Calculated properties

Crystal & Symmetry & Method & Bulk modulus K [GPa] & experiment \\
\hline
Fe3Co5 & Cmmm & r²SCAN & 199 & - \\
okayamalite (Ca$_2$SiB$_2$O$_7$) & - & r²SCAN & 155 & - \\
CeRuB2 & Pnma & r²SCAN & 190 & - \\
tetragonal Ni$_2$HfB$_2$ & #139 & r²SCAN & 254 & - \\
cubic scandium fluoride & #221 & r2SCAN+rVV10 & 100 & bulk modulus 61 GPa (290 K, neutron powder diffraction) \\
defect chalcopyrite HgGa2Te4 & I-4 & r2SCAN+rVV10 & 34 & - \\
chalcopyrite copper indium sulfide & #122 & r2SCAN+rVV10 & 77 & bulk modulus 75 GPa \\
NiWO4 & P2/c & r2SCAN+U & 175 & bulk modulus 137 GPa (monoclinic wolframite, powder, high-pressure synchrotron XRD) \\
monoclinic MnLi$_3$SbO$_6$ & #5 & r2SCAN+U & 99 & - \\
orthorhombic Bi$_2$Al$_2$Ho$_5$ & #64 & r2SCAN+rVV10 & 65 & - \\
tetragonal Be$_2$GeSiN$_4$ & #82 & r²SCAN & 223 & - \\
orthorhombic Al$_3$Fe$_3$Mn$_2$ & #71 & r²SCAN & 118 & - \\